DFT results

NaLi$_{4}$F$_{5}$ in C2/m
functional: r²SCAN
volume: 8.8 Å³ per atom

LiAu$_{4}$ in I4/m
functional: GGA-PBEsol
volume: 16.3 Å³ per atom

Cs$_{2}$TiSnW$_{2}$O$_{8}$(AsO$_{4}$)$_{2}$ in P3
functional: r²SCAN
volume: 18.1 Å³ per atom

SrCa3Al4Si4 in P-6m2
functional: r²SCAN
volume: 23.0 Å³ per atom

Cu$_{2}$In$_{2}$SnS$_{5}$ in P1
functional: optB86b-vdW
volume: 22.4 Å³ per atom

TbCu₃FeTi₃O₁₂ in R3̄
functional: r2SCAN+U
volume: 10.2 Å³ per atom

KTaN$_{2}$ in I$\bar{4}$2d
functional: SCAN
volume: 18.1 Å³ per atom

WMoO$_{6}$ in P2$_{1}$/c
functional: r2SCAN+U
volume: 13.4 Å³ per atom

KCN$_{3}$ in P1
functional: HSE
volume: 16.8 Å³ per atom

IrGaSi in Cmce
functional: r²SCAN
volume: 15.0 Å³ per atom

SrVO3 in C2221
functional: r²SCAN
volume: 11.9 Å³ per atom
lab value: SrVO3 (Pm-3m): volume = 11.35 Å³/atom (diffraction)

HfMoTe$_{2}$S$_{2}$ in P$\bar{3}$m1
functional: rev-vdW-DF2
volume: 23.8 Å³ per atom

NaC$_{6}$ in Immm
functional: r²SCAN
volume: 10.5 Å³ per atom

NaSbO$_{3}$ (sodium metaantimonate) in Cmcm
functional: r²SCAN
volume: 11.8 Å³ per atom
lab value: NaSbO3 (R-3): volume = 12.92 Å³/atom (diffraction)

Mg$_{3}$Al$_{4}$C$_{4}$S in R$\bar{3}$m
functional: r²SCAN
volume: 12.3 Å³ per atom

BN (boron nitride) in P6$_{3}$/mmc
functional: r²SCAN
volume: 9.3 Å³ per atom
lab value: volume = 9.04 Å³/atom (diffraction)

SrGeN$_{2}$ in P2$_{1}$/c
functional: HSE
volume: 15.2 Å³ per atom

AlMoF6 in R-3
functional: r2SCAN+U+rVV10
volume: 11.8 Å³ per atom

RhCuAl$_{3}$ in P3m1
functional: r²SCAN
volume: 15.0 Å³ per atom

Mg$_{4}$BeSi$_{10}$O$_{25}$ in P2/c
functional: r²SCAN
volume: 14.0 Å³ per atom

Li$_{3}$N (trilithium nitride) in Pm$\bar{3}$m
functional: r²SCAN
volume: 14.7 Å³ per atom
lab value: Li3N (P6/mmm): volume = 11.36 Å³/atom (diffraction)

BaPbF6 in R-3
functional: r²SCAN
volume: 15.1 Å³ per atom
lab value: BaPbF6 (R-3m): volume = 15.08 Å³/atom (diffraction)

TlYTe$_{4}$ in I4/mcm
functional: r²SCAN
volume: 34.0 Å³ per atom

Ni$_{3}$InGa$_{2}$ in P$\bar{6}$m2
functional: r²SCAN
volume: 15.0 Å³ per atom

Cs$_{4}$BeBiSb in R3m
functional: r2SCAN+rVV10
volume: 50.2 Å³ per atom

Cu$_{2}$In$_{6}$O$_{5}$Br$_{5}$ in Immm
functional: r²SCAN
volume: 21.6 Å³ per atom

Ag$_{4}$Au$_{4}$Cd in I4/mmm
functional: r²SCAN
volume: 17.6 Å³ per atom

TlLuAu$_{2}$Br$_{6}$ in P1
functional: HSEsol
volume: 34.6 Å³ per atom

BaBiO2I in Cmcm
functional: HSE06+D3
volume: 23.9 Å³ per atom
lab value: volume = 24.69 Å³/atom (diffraction)

PbSiAsO$_{6}$ in P312
functional: r2SCAN+rVV10
volume: 11.1 Å³ per atom

InAs$_{7}$Se$_{12}$ in Pmc2$_{1}$
functional: r2SCAN+rVV10
volume: 25.4 Å³ per atom

LiTa$_{4}$C$_{4}$ in I4/m
functional: GGA-PBEsol
volume: 12.1 Å³ per atom